First-principles data

WN (space group P63mc, No. 186) by SCAN => DOS within ~0.2 eV of EF 0.671 states/eV per atom, Fermi-surface average of vF 4.086 10⁵ m/s
KInTe (space group Cmcm, No. 63) by MS0 => formation energy per atom -0.74 eV atom⁻¹
TiSn2S2Se4 (space group P3m1), at 3 GPa by r2SCAN+rVV10 => strong-absorption onset (α = 10 μm⁻¹) 1.426 eV, reflectance R at λ = 589 nm 32.80 %, index of refraction n for 589 nm light 3.402, imaginary refractive index (589 nm) 0.935, index of refraction n for 193 nm light 2.142, imaginary refractive index (193 nm) 2.314
alpha-cristobalite GeO2 (space group P41212) by MACE-MPA-0 (machine-learned potential) => volume per atom 16.1 Å³/atom [measured: GeO2 (P42/mnm): volume = 9.23 Å³/atom (diffraction)]
Y3Co4As4 (space group Immm, No. 71) by PBEsol => wavenumber of the lowest-lying optical phonon at the Brillouin zone centre (negative if imaginary) 61.50 cm^-1
CaZrO3 (space group R-3c, No. 167) by r2SCANh => computed lowest direct bandgap 5.364 eV
CrB (space group Cmcm), +3% shear strain between [001] and [010] by HSE12s => computed E_gap 0.00 eV [measured: unstrained CrB (orthorhombic, Bf type, Cmcm): band gap = 0 eV (metallic, no gap)]
cubic Laves phase ZrZn2 by MACE-MPA-0 (machine-learned potential) => formation energy per atom -0.30 eV atom⁻¹ [measured: formation enthalpy = -0.512 eV/atom (298 K)]
Co6AgRu2Al6 (space group Fmmm, No. 69) by PBEsol => mass density 7.451 g/cc, mean nearest-neighbour distance 2.457 angstrom, a 4.083 angstrom, lattice parameter b 12.26 angstrom, unit-cell parameter c 14.70 angstrom, average distance from the Ru site to its 14 nearest neighbors 2.740 angstrom
alpha-NiMoO4 (space group C2/m, No. 12) by r2SCAN+rVV10 => volume per atom 12.0 Å³/atom
W5Ge3 (space group I4/mcm, No. 140) by r²SCAN => a 9.826 angstrom, unit-cell parameter c 5.020 angstrom, mass density 15.58 g/cc, mean nearest-neighbour distance 2.562 angstrom, shortest Ge–neighbor distance in the first coordination shell 2.510 angstrom, longest Ge–neighbour distance in the first coordination sphere 2.852 angstrom [measured: a = 9.81, c = 4.92 Å (W5Si3 type, synthesised at high pressure)]
Ag2HfSO6 (space group Fm-3m, No. 225) by r²SCAN (remark: doubtful) => reciprocal of the direction-averaged inverse hole effective mass 3.373 m0